Computed values

Task: estimate the r2SCAN+SOC result for IrPd2 (I4/mmm).
Answer: density of states within about 0.2 eV of the Fermi level 1.618 states/eV per atom

Q: What does PET-OMAD-S (machine-learned potential) give for Ga4AlAs2Sb3 (Imm2) (+1% biaxial strain in the (100) plane)?
A: The volume is 26.5 Å³ per atom.

Task: estimate the PBEsol+SOC result for Ni5Fe3 (#123) (at 9 GPa).
Answer: density of states within about 0.2 eV of the Fermi level 0.784 states/eV per atom, largest spin moment on one atom 2.531 μB and largest orbital moment on one atom, in size 0.051 μB

Q: What does DD-RSH-CAM give for HfCdCu2Se4 (#121) (+1% axial strain along [001] at fixed cross-section)?
A: The computed band gap is 2.35 eV.

Q: What does HSE06 give for ordered Mg0.25Hg0.75Se0.75Te0.25 (#156) ((11-20) in-plane biaxial strain of +3%)?
A: The computed band gap is 0.00 eV.

Q: What does HSE06 give for InCuNi2 (#123) (remark: doubtful: it includes the strain energy of another functional's geometry)?
A: The formation energy is -0.09 eV per atom.

Task: estimate the r2SCAN result for ordered Mg0.5Zn0.5O (#8) ((001) in-plane biaxial strain of -1.6%).
Answer: computed smallest direct gap 2.381 eV
When Mg0.5Zn0.5O (alloy, P63mc) is measured, the band gap is 4.5 eV (film).

Q: What does HSE06 give for GeSi11 (#157) (remark: doubtful: it includes the strain energy of another functional's geometry)?
A: The formation energy is 0.02 eV per atom.

Q: What does PBEsol give for Zr3SnPb2O9 (#123)?
A: The computed smallest direct gap is 2.067 eV.

Q: What does HSE06 give for ordered Mg0.5Hg0.25Zn0.25S (#8)?
A: The shortest distance from Zn to its first shell of neighbours is 2.350 Å and the longest distance from Zn to its first shell of neighbours is 2.384 Å.

Task: estimate the SevenNet-l3i5 (machine-learned potential) result for Pd6InTe (#123) (under uniaxial strain of -1% in the [110] direction).
Answer: energy relative to the unstrained cell 0.552 meV/atom and uniaxial stress, positive in tension -1.077 GPa

Task: estimate the r2SCAN+D3(BJ) result for C6H6N2O4S (#9) (at 3 GPa) (remark: doubtful).
Answer: mean electron effective mass 4.67 electron masses

Q: What does r2SCAN+rVV10 give for WSn2HfSe8 (#156)?
A: The density of states within about 0.4 eV of the Fermi level is 0.202 states/eV per atom.

Task: estimate the HSE06 result for TiSnF6 (#225).
Answer: computed smallest direct gap 3.795 eV and median energy of the optical transitions 7.490 eV

Q: What does PBEsol give for Y6C2N (C2/m)?
A: The volume is 21.5 Å³ per atom.

Task: estimate the PBEsol result for AlZr3P (#63).
Answer: lowest optical phonon at the zone centre (negative if imaginary) 82.10 cm⁻¹